Computed values

PET-OMat-S (machine-learned potential) run on CrNbZn4 [F-43m] finished: lowest optical phonon at the zone centre (negative if imaginary) = 81.36 cm⁻¹
GGA-PBEsol run on TiMo4Cu [F-43m, #216] finished: Poisson's ratio (Hill average) = 0.357, longitudinal speed of sound in a polycrystal = 5.688 km/s, transverse speed of sound in a polycrystal = 2.684 km/s, elastic Debye temperature = 357.3 K
SevenNet-l3i5 (machine-learned potential) run on K3SiF7 [P4/mbm, #127] finished: volume = 15.7 Å³/atom
HSE run on SrLa2SnO6 [R3], +1% biaxial strain in the (0001) plane finished: strain normal to the (0001) plane = -1.185 %
r2SCAN+D3(BJ) run on C5H6N2O5 [P-1], +2.4% biaxial strain in the (001) plane finished: lattice constant a = 5.937 Å, lattice constant b = 6.787 Å, lattice constant c = 9.242 Å, density = 1.744 g/cm³, mean distance to the nearest neighbour = 1.111 Å, shortest distance from C to its first shell of neighbours = 1.079 Å; vs measured: C5H6N2O5 (P-1): a = 5.899, b = 6.929, c = 9.592 Å (single crystal, 298 K, single-crystal X-ray diffraction, on the paper's own axes)
GAM run on Ti4N [Cmce, #64] (remark: doubtful: it includes the strain energy of another functional's geometry) finished: energy of formation = -0.50 eV/atom
PET-MAD-S 1.6 (machine-learned potential) run on Sc2TlInSe4 [P2/m, #10] finished: shear modulus (Hill average) = 27.98 GPa, Young's modulus (Hill average) = 69.35 GPa, Poisson's ratio (Hill average) = 0.239, longitudinal speed of sound in a polycrystal = 3.747 km/s, transverse speed of sound in a polycrystal = 2.194 km/s, elastic Debye temperature = 244.8 K
MS0 run on Co3Ag4Cu [P2/m] finished: density of states within about 0.2 eV of the Fermi level = 0.388 states/eV per atom, spin polarisation near the Fermi level = -31.53 %, largest spin moment on one atom = 2.136 μB
r2SCAN-L run on GaSe [P63/mmc] finished: energy of formation = -0.32 eV/atom; vs measured: GaSe (phase not stated): formation enthalpy = -35 kcal/mol, or -0.759 eV/atom (298 K, combustion calorimetry)
r²SCAN run on Cu3AsSeS3 [Aem2] finished: volume = 18.9 Å³/atom
r²SCAN run on NbWFe2Co8 [P-4m2, #115] (remark: doubtful) finished: energy of formation = 0.03 eV/atom
GGA-PBEsol run on MgLu2SiO6 [R-3] finished: volume = 10.1 Å³/atom
HSEsol run on La2Al3LuO9 [P3m1, #156] finished: calculated band gap = 3.89 eV
GGA-PBEsol run on Hf2Al2C [R-3m, #166] finished: lowest optical phonon at the zone centre (negative if imaginary) = 90.92 cm⁻¹
HSE run on Fe2Pt4SeS3 [Cm, #8] (remark: doubtful: the run may have ended in a false, metastable or unconverged electronic or spin state) finished: density of states within about 0.2 eV of the Fermi level = 0.344 states/eV per atom
GGA-PBEsol run on BaMoPO6 [P-31c], on the lattice of BaMoAsO6 finished: net moment = 0.11 μB/atom